PtWSe₄, isolated sheet | PET-OMat-S (machine-learned potential) | ΔE_f -0.21 eV atom⁻¹
La2O3 [Pbcn] | DFT (LDA) (remark: doubtful: it includes the strain energy of another functional's geometry) | ΔE_f -3.70 eV atom⁻¹; vs measured: La2O3 (P-3m1): formation enthalpy = -1795 kJ/mol
SnEu₂O₄ [P4₂/ncm] | PBE+U | ΔE_f -2.75 eV atom⁻¹
CuLuK₂I₆ [Fm3̄m] | DFT (PBEsol) | ΔE_f -1.24 eV atom⁻¹
In₄Cu [I4/mmm] | DFT (r2SCAN) | ΔE_f 0.06 eV atom⁻¹
antifluorite sodium selenide [Fm3̄m] | DFT (PBE) (remark: doubtful: it includes the strain energy of another functional's geometry) | ΔE_f -1.06 eV atom⁻¹; vs measured: formation enthalpy = -1.185 eV/atom (reaction calorimetry in liquid ammonia)
V₃In₃N₈ [Pm] | DFT (PBE) (remark: doubtful) | ΔE_f -0.23 eV atom⁻¹
ordered InP₀.₅As₀.₅ [Pm], Pm ordering, 56% unlike pairs | TPSS (remark: doubtful: it includes the strain energy of another functional's geometry) | ΔE_f -0.19 eV atom⁻¹
PtTiS₂Se₂ [P3̄m1] | DFT (LDA) (remark: doubtful: it includes the strain energy of another functional's geometry) | ΔE_f -0.87 eV atom⁻¹
ordered In₀.₂₅Ga₀.₇₅Sb [Pm] | PET-MAD-S 1.6 (machine-learned potential) | ΔE_f -0.21 eV atom⁻¹
AlLi₂Ti [Fm3̄m] | DFT (PBEsol) | ΔE_f 0.08 eV atom⁻¹
Ge₂ZrTiO₆ [I4mm] | r2SCAN+rVV10 | ΔE_f -2.39 eV atom⁻¹
Nb₃HfS₄O₄ [Cmmm] | DFT (PBE) | ΔE_f -1.79 eV atom⁻¹
NbTa₂PO₁₀ [Pmm2] | DFT (PBEsol) | ΔE_f -2.40 eV atom⁻¹
RuBi2 [Pnnm] | DFT (PBEsol) | ΔE_f 0.10 eV atom⁻¹
SnCuAuAg [P3m1] | DFT (PBEsol) | ΔE_f 0.06 eV atom⁻¹